WTaS2Se2 (P3m1, #156) by rev-vdW-DF2 → ΔH_f -0.9 eV per atom
Ge7Si3 (R3m) by GFN1-xTB (tight binding) (remark: without LO-TO splitting) → highest Γ-point phonon frequency 377 cm⁻¹
InGaAsSb (R3m) by LDA → electronic density of states near the Fermi level (within about 0.2 eV) 0.109 states/eV per atom
InBSb2 (R3m) by PET-OMAD-S (machine-learned potential) → c44 25.35 GPa, polycrystalline Poisson's ratio ν (Hill average) 0.322, hardness (Vickers, empirical estimate) 3.413 GPa, longitudinal wave velocity of the polycrystalline aggregate 3.756 km/s, speed of sound (shear waves, polycrystal) 1.926 km/s, Debye temperature Θ_D from the average sound velocity 219.2 K
Fe3Ge (Pm-3m) by BLYP → electronic density of states near the Fermi level (within about 0.2 eV) 0.750 states/eV per atom, average Fermi velocity 2.690 10⁵ m/s, DOS spin polarization near E_F -42.54 %, largest local magnetic moment (spin contribution) 2.227 μ_B; vs experiment: ordered moment 2.2 μB (for Fe, by magnetisation measurements)
Na2CoRuO4 (C2/m, #12), biaxially strained by +1.6% in the (100) plane by PET-OMat-S (machine-learned potential) → total energy per atom referenced to zero strain 3.356 meV atom⁻¹, half-trace of the in-plane stress tensor (compression negative) 2.962 GPa
tungsten disulfide, 2D sheet, at the lattice parameters of WSe2 by PET-OMat-S (machine-learned potential) (remark: without LO-TO splitting) → highest Γ-point phonon frequency 406 cm⁻¹
Pb3HfNb2O9 (Cmmm, #65) by MACE-MPA-0 (machine-learned potential) → atomic volume 14 Å³/atom
TiTaWCo9 (P3m1, #156), +2.4% [0001] uniaxial strain by LDA → electronic density of states near the Fermi level (within about 0.4 eV) 1.138 states/eV per atom
ordered Na0.5Li0.5Ta0.5Nb0.5S3 (R3, #146) by PBE → atomic volume 21 Å³/atom
alpha-magnesium antimonide, +1.6% [0001] uniaxial strain by LDA → total energy per atom referenced to zero strain 1.492 meV atom⁻¹, uniaxial normal stress (compression negative) 1.217 GPa
SbGaSe2Te (R3m) by PBE+D3(BJ) → a 3.995 Å, lattice constant c 27.75 Å, ρ 6.196 g/cm³, average distance from each atom to its closest neighbor 2.765 Å
ordered Cd0.5Zn0.5S0.5Se0.5 (P3m1, #156) by r2SCAN → ΔH_f -0.8 eV per atom
SrZnOTe (Cmcm) by PBEsol → ΔH_f -1.4 eV per atom
ordered Si0.5Ge0.5C7 (Imm2, #44), biaxially strained by +1.5% in the (001) plane by PBE → a 5.454 Å, cell parameter along the b axis 5.536 Å, lattice constant c 7.723 Å, ρ 3.829 g/cm³, average distance from each atom to its closest neighbor 1.609 Å, d_min(C–first shell) 1.534 Å
ordered InP0.5As0.5 (P-4m2, #115), +0.75% [001] uniaxial strain by GFN1-xTB (tight binding) → wavenumber of the lowest-lying optical phonon at the Brillouin zone centre (negative if imaginary) 34.07 cm⁻¹
ordered Ge0.25Si0.75O2 (C2/m, #12), biaxially strained by -2.4% in the (001) plane by SevenNet-0 (machine-learned potential) (remark: without LO-TO splitting) → highest Γ-point phonon frequency 938 cm⁻¹
AgCo2Ni (P4mm, #99) by PBE → theoretical E_gap 0.0 eV
ordered Sn0.5Ge0.5 (F-43m, #216) by PBE → speed of sound (shear waves, polycrystal) 2.332 km/s, Debye temperature Θ_D from the average sound velocity 248.1 K
LiPt6Zn (P4/mmm, #123) by PET-OMAD-S (machine-learned potential) → atomic volume 14 Å³/atom
CdI2-type tin diselenide, (0001)-plane biaxial strain: +2%, cell clamped out of plane by MACE-MPA-0+D3(BJ) (machine-learned potential) → total energy per atom referenced to zero strain 7.527 meV atom⁻¹, half-trace of the in-plane stress tensor (compression negative) 2.233 GPa
Sn3PbS2Se2, 2D sheet, in-plane strain: +0.75%, biaxial by PBE0@PBE (remark: doubtful) → E_vac − E_VBM 5.1 eV
HfCoNiSi2 (I-4m2, #119), (110)-plane biaxial strain: +3.6%, cell clamped out of plane by PBEsol → electronic density of states near the Fermi level (within about 0.2 eV) 0.671 states/eV per atom, DOS spin polarization near E_F 3.73 %, largest local magnetic moment (spin contribution) 0.440 μ_B, total energy per atom referenced to zero strain 44.59 meV atom⁻¹, half-trace of the in-plane stress tensor (compression negative) 14.01 GPa
MnNiAg2 (P4/mmm, #123), at the lattice parameters of MnNiZn2 by LDA → electronic density of states near the Fermi level (within about 0.2 eV) 0.816 states/eV per atom, average Fermi velocity 3.533 10⁵ m/s, largest local magnetic moment (spin contribution) 2.604 μ_B